Calculated properties

According to r2SCAN, harmonic, cubic Mg₂Si has a maximum Gamma-point phonon wavenumber with the LO-TO correction of 354 cm^-1. As measured, it has a zone-centre LO phonon of 350 cm⁻¹ (300 K, free-carrier Drude term subtracted, dispersive Fourier reflection spectroscopy). According to vdW-DF-cx, Nb2SnC MAX phase in P63/mmc has an effective isotropic shear modulus μ of 87.9 GPa, a tensile modulus (isotropic) of 226 GPa, a ν (polycrystalline) of 0.286, an elastic stiffness coefficient c11 of 274 GPa, an elastic stiffness coefficient c12 of 108 GPa and an elastic stiffness coefficient c13 of 138 GPa. In experiments on it, the Young's modulus is 216 GPa (211 MAX phase). At the r2SCANh level, CsB₃O₅ in P2₁2₁2₁ shows a calculated band gap Eg of 7.0 eV. In experiments on CsB3O5 (P212121), the optical gap is 7.42 eV (absorption edge). According to B3LYP, BaTi₅O₁₁ in P2₁/c has an average volume per atom of 12 Å³ per atom. Measurements on it find a volume of 11.77 Å³/atom (diffraction). According to r²SCAN, AlB2-type CrB₂ in P6/mmm (remark: in its own antiferromagnetic order) has a net magnetization of 0.0 μB per atom. At the r2SCAN0 level, Li2WO4 in R-3 shows a heat of formation of -2.4 eV/atom. Experiment gives it a formation enthalpy of -1604 kJ/mol, or -2.375 eV/atom (trigonal). At the r²SCAN level, PbHfO₃ in Pbam shows an atomization energy per atom of 6.30 eV/atom. At the r²SCAN level, zinc-blende BeTe (remark: of the electrons alone, at long wavelengths) shows a refractive index (RI) of 2.62 and a birefringence δ of 0.000. When BeTe (F-43m) is measured, the refractive index is 2.65 (at 589 nm). At the r2SCANh level, KAg₁₁V₄O₁₆ in Pbca shows a heat of formation of -1.4 eV/atom. According to HSEsol, L10 TiRh has a heat of formation of -0.9 eV/atom. As measured, TiRh (phase not stated) has a formation enthalpy of -143 kJ/mol, or -0.741 eV/atom (calorimetry at 1400 K, high-temperature mixing calorimetry). According to PBE, CsCl-type TiFe has an effective isotropic shear modulus μ of 98.6 GPa, a tensile modulus (isotropic) of 253 GPa, a ν (polycrystalline) of 0.282, an elastic stiffness coefficient c11 of 386 GPa, an elastic stiffness coefficient c12 of 97.1 GPa and an elastic stiffness coefficient c13 of 97.1 GPa. Measurements on it find a C11 of 310 GPa (B2 (CsCl type), ultrasonic resonance and velocity) and a C12 of 86 GPa (B2 (CsCl type), ultrasonic resonance and velocity). According to rVV10, ilmenite NiTiO₃ has a m_spin(Ni) of 1.50 μ_B. Measurements on NiTiO3 (R-3) find an ordered moment of 2.3 μB (for Ni, neutron diffraction). At the vdW-DF2 level, chalcopyrite CuGaS2 in I-42d shows an average volume per atom of 21 Å³ per atom. When it is measured, the volume is 18.72 Å³/atom (diffraction). According to vdW-DF3-opt2, Pb4FeSb6S14 in P21/c has a net magnetization of 0.0 μB per atom. According to optB86b-vdW, Reuss's bound, as under hydrostatic pressure, FeOCl in Pmmn has a compression modulus of 30 GPa. Experiment gives it a bulk modulus of 45 GPa (FeOCl type, 6 K, XRD equation of state). According to r²SCAN, Fe₂As in P4/nmm has an elastic stiffness coefficient c33 of 203 GPa, an elastic stiffness coefficient c44 of 33.2 GPa and an elastic stiffness coefficient c66 of 43.3 GPa. According to BEEF-vdW, Sc5Ge3 in P63/mcm has an a of 7.968 angstrom and a lattice constant c of 5.895 angstrom. When it is measured, a = 7.94, c = 5.88 Å (hexagonal). At the r2SCAN+D4 level, alpha-Co₂SiO₄ shows a net magnetization of 0.2 μB per atom. At the r²SCAN level, calcite-type NiCO₃ shows an average volume per atom of 9 Å³ per atom. When NiCO3 (R-3c) is measured, the volume is 8.98 Å³/atom (diffraction). According to HSE06, Au2HfAl in Fm-3m has a heat of formation of -0.5 eV/atom. At the RPBE level, CeCu₂Si₂ in I4/mmm shows an average volume per atom of 17 Å³ per atom. Experimentally, it has a volume of 16.59 Å³/atom (198 K, diffraction). At the revPBE+D3 level, hcp Gd shows an elastic stiffness coefficient c33 of 75.8 GPa, an elastic stiffness coefficient c44 of 21.3 GPa and an elastic stiffness coefficient c66 of 25.5 GPa. When Gd (P63/mmc) is measured, the C33 is 71.23 GPa (quoted from Palmer) and the C44 is 20.7 GPa (α, hcp, single crystal, 298 K, adiabatic). According to HSE06, Ba3InS4Cl in I4/mcm has a calculated minimum direct band gap of 4.00 eV. At the revPBE level, C14 Laves phase NbFe₂ in P6₃/mmc shows an a of 4.822 angstrom and a lattice constant c of 7.961 angstrom. As measured, it has a = 4.845, c = 7.893 Å (C14).